{"compound": "YCl3", "space_group": "P63/m", "lab value": "YCl3 (C2/m): volume 31.05 Å³/atom (diffraction)", "method": "PBEsol", "mean atomic volume [Å3/atom]": 23}
{"compound": "SnAuCu₆", "space_group": "P4/mmm, No. 123", "method": "r²SCAN", "formation energy [eV per atom]": 0.0}